Computed values

Within r²SCAN+rVV10, cubic antiperovskite SnCa$_3$N is found to have a maximum magnetic moment on an individual atom of 0.20 Bohr magnetons, a magnetization of 0.04 T, an unsigned degree of spin polarisation at E$_F$ of 34 % and an energy advantage of parallel spin alignment over the best alternative arrangement of 7 meV per magnetic atom.
Within HSE06+D3, GaSeBr (space group Pmn2$_1$) is found to have a heat of formation of -0.8 eV/atom.
MoKO$_3$F (space group P2$_1$/m) was studied in HSE06, where its calculated VBM–CBM gap equals 4.9 eV.
Within rev-vdW-DF2, SnIn$_3$PSe$_3$ (space group P3m1) is found to have a ρ$_{calc}$ of 5.22 g/cm³ and an E$_{hull}$ (compound itself excluded from the hull) of 64 meV per atom.
Within r²SCAN, UZr$_2$C$_3$ (uranium zirconium carbide) (space group Immm) is found to have a resistivity ρ at 300 K of 16 uOhm cm.
intermetallic Ti$_2$CoCu (space group P4/mmm) was studied in r²SCAN, where its average volume per atom equals 14 Å³/atom.
Within r²SCAN+rVV10, LuYRh4 (space group F-43m) is found to have a calculated VBM–CBM gap of 0.0 eV.
Ca$_2$ZrTiO$_6$ (calcium zirconium titanium oxide) (space group R3) was studied in r²SCAN, where its ρ$_{calc}$ equals 4.26 g/cm³, its E$_{hull}$ (compound itself excluded from the hull) equals 29 meV per atom and its E$_{coh}$ equals 6.65 eV/atom.
CsTa2HO5 (space group I41md) was studied in HSE06, where its calculated minimum direct energy gap equals 4.73 eV and its calculated SOC-corrected band gap equals 4.38 eV.
intermetallic LiIr (space group P-6m2) was studied in r²SCAN, for its lowest face, where its γ$_s$ equals 1.43 J m⁻² and its work function equals 1.97 eV.
NiPdTe (nickel palladium telluride) (space group Pnma) was studied in r²SCAN, where its average volume per atom equals 17 Å³/atom.
Experimentally, Pb3V2O8 (R-3m) has a volume of 16.27 Å³/atom (diffraction). Within r²SCAN, α-lead orthovanadate (space group C2) is found to have an average volume per atom of 15 Å³/atom.
Within r²SCAN, of the electrons alone, at long wavelengths, La2MgGeO6 (space group R-3) is found to have a RI of 2.094 and a refractive index anisotropy (Δn) of 0.040.
Within rev-vdW-DF2, titanium(III) oxyfluoride (space group Pmmn) is found to have a magnetization M of 0.0 μB/atom.
Within r²SCAN+rVV10, Y$_5$GeSi$_2$ (space group Cmcm) is found to have an average volume per atom of 25 Å³/atom.
Within r²SCAN, intermetallic NbTcRhGa (space group F-43m) is found to have a heat of formation of -0.6 eV/atom.
LaCoGe$_2$ (lanthanum cobalt germanide) (space group Cmcm) was studied in PBEsol, where its resistivity ρ at 300 K equals 27 uOhm cm.
Be$_2$ZrF$_8$ (beryllium zirconium fluoride) (space group P-42m) was studied in r²SCAN, where its magnetization M equals 0.0 μB/atom.
Within r²SCAN+U, Li$_9$Cr$_2$F$_{15}$ (lithium chromium fluoride) (space group P-3) is found to have a heat of formation of -3.1 eV/atom.
Within r²SCAN, La3AgGeSe7 (space group P63) is found to have a calculated minimum direct energy gap of 1.80 eV.
Within HSE06, Tl$_2$RbBS$_3$ (space group P2$_1$/m) is found to have a calculated minimum direct energy gap of 2.17 eV and a calculated SOC-corrected band gap of 1.93 eV.
strontium telluride (space group P6$_3$/mmc) was studied in r²SCAN, where its average volume per atom equals 38 Å³/atom.
Nb3Re2 (space group P4/mmm) was studied in r²SCAN, for the best-conducting or the mean polarisation, where its lowest plasmon energy (best-conducting or mean polarization) equals 14.88 eV.
Within r²SCAN+rVV10 with independent particles and HSE06's gap, at long wavelengths, K$_5$AuAs$_2$ (potassium gold arsenide) (space group P6$_3$/mmc) is found to have an independent-particle birefringence Δn in the long-wavelength limit of 0.675 and a long-wavelength refractive index (IPA) of 2.47.